Heusler HfCo2Ga, uniaxially strained by -1% along [111] by DFT (PBEsol) → density of states within about 0.2 eV of the Fermi level 0.440 states/eV per atom, mean Fermi velocity 3.453 10⁵ m/s, spin polarisation near the Fermi level 58.61 %, largest spin moment on one atom 0.563 μB, energy relative to the unstrained cell 1.100 meV/atom, uniaxial stress, positive in tension -2.711 GPa
CaMg2Cu2 (space group I4/mmm, no. 139) by MACE-MPA-0 (machine-learned potential) → shear modulus (Hill average) 16.25 GPa, Young's modulus (Hill average) 43.27 GPa, elastic constant C11 50.26 GPa, elastic constant C12 38.95 GPa, elastic constant C13 34.47 GPa, elastic constant C33 71.33 GPa
RbFeF6 (space group R-3m, no. 166) by DFT (r2SCAN) → volume 15.2 Å³ per atom
AlNbO4 (space group F-43m, no. 216) by DFT (PBEsol) → volume 23.7 Å³ per atom
ZrSnSe3Te (space group P3m1) by hybrid DFT (HSE06) (remark: doubtful: it includes the strain energy of another functional's geometry) → formation energy -0.87 eV per atom
Ta4Si2CN (space group P-3m1) by DFT (r2SCAN) → resistivity from phonons at 300 K (in the basal plane) 36.71 μΩ cm, resistivity from phonons at 300 K (along c) 32.27 μΩ cm, electron-phonon coupling constant λ 0.615, electrons' mean free path at 300 K 5.292 nm
ordered Ba0.25Sr0.75O (space group Pm-3m, no. 221), (001)-plane biaxial strain: -2% by DFT (r2SCAN) → volume 17.8 Å³ per atom
W3MoRu2 (space group P4/mmm) by hybrid DFT (HSE06) (remark: without LO-TO splitting) → highest zone-center phonon 251 cm⁻¹
CuSiO3 (space group R-3, no. 148) by DFT (PBEsol) → lowest optical phonon at the zone centre (negative if imaginary) 161.1 cm⁻¹
In2B3P5 (space group Imm2, no. 44) by DFT (PBEsol) → volume 15.7 Å³ per atom
Ag5Al (space group P4/mmm), at 1.5 GPa by DFT (PBEsol) → volume 16.2 Å³ per atom
Li2MgSnSe4 (space group I-4, no. 82) by PET-OMAD-S (machine-learned potential) → elastic constant C44 18.00 GPa, Poisson's ratio (Hill average) 0.328, longitudinal speed of sound in a polycrystal 3.503 km/s, transverse speed of sound in a polycrystal 1.771 km/s, elastic Debye temperature 201.1 K
CaAg4Sb2 (space group R-3m, no. 166) by hybrid DFT (HSE06) → volume 22.6 Å³ per atom
ZrTi2Se6 (space group P-3m1), -2.4% uniaxial strain along [1-100] by rVV10 → volume 23.3 Å³ per atom
CsNS3 (space group R3m, no. 160), using the FrNS3 cell parameters by DFT (r2SCAN) → mean distance to the nearest neighbour 2.027 Å, mean distance from the Cs site to its 16 nearest neighbours 3.871 Å
ordered Ni5Sn0.5Ge0.5 (space group C2/m, no. 12) by rev-vdW-DF2 → calculated band gap 0.00 eV
Rb2PbCd2Se4 (space group C2/m), +1% uniaxial strain along [010] by TASK → calculated smallest direct gap 2.961 eV
Ta4WV (space group P4/mmm, no. 123) by hybrid DFT (HSE06) → calculated band gap 0.00 eV
half-Heusler TiIrSb (space group F-43m), -1.2% uniaxial strain along [110] by PET-OMAD-S+D3(BJ) (machine-learned potential) → volume 18.4 Å³ per atom
spinel ZnIn2O4 (space group Fd-3m, no. 227) by DFT (PBEsol) (remark: doubtful) → static dielectric constant 11.4
ordered Ga0.5Al0.5Sb (space group P2_1/m, no. 11) by PET-OMAD-S (machine-learned potential) → elastic Debye temperature 239.9 K
AgTlI2 (space group I4/mcm, no. 140), 1 GPa by optPBE-vdW → volume 33.9 Å³ per atom; vs experiment: AgTlI2 (I4/mcm) at ambient pressure: volume = 33.30 Å³/atom (diffraction)
ScHfNi (space group P4/nmm, no. 129) by DFT (PBEsol) → elastic constant C33 172.1 GPa, elastic constant C44 27.83 GPa, Drude plasma energy (mean over directions) 3.252 eV, Drude plasma energy (in the basal plane) 3.353 eV, Drude plasma energy (along c) 3.043 eV, resistivity times mean free path, ρλ (mean over directions) 13.72 10⁻¹⁶ Ω m²
Li2LaAlO4 (space group I-42m, no. 121) by DFT (PBEsol) → bulk modulus 123 GPa
Zn2Y6Ga3Si (space group I4mm, no. 107), using the Mg2Y6Ga3Si cell parameters by hybrid DFT (HSE06) → calculated band gap 0.00 eV
Al5PAsSb3 (space group R3m, no. 160) by DFT (r2SCAN) → lattice constant a 4.197 Å, lattice constant c 51.57 Å, density 3.839 g/cm³, mean distance to the nearest neighbour 2.519 Å
Ca2Ga3 (space group Immm, no. 71) by DFT (PBEsol) → bulk modulus 48 GPa
La2PdSi (space group Amm2, no. 38) by DFT (r2SCAN) (remark: doubtful) → electron-phonon coupling constant λ 0.474, electrons' mean free path at 300 K 3.652 nm
Ru3ZnSiGe (space group I4/mmm) by DFT (r2SCAN) → volume 13.1 Å³ per atom
Ga4Al2BSb7 (space group R3m, no. 160) by PET-OMAD-S (machine-learned potential) → formation energy 0.02 eV per atom
Pb3Ge2Se2Te3 (space group R3m, no. 160) by DFT (PBEsol) → lowest optical phonon at the zone centre (negative if imaginary) -26.29 cm⁻¹
CaScP (space group P4/nmm, no. 129) by DFT (r2SCAN) (remark: doubtful) → resistivity from phonons at 300 K (in the basal plane) 76.90 μΩ cm, resistivity from phonons at 300 K (along c) 136.2 μΩ cm, electron-phonon coupling constant λ 0.278, electrons' mean free path at 300 K 5.659 nm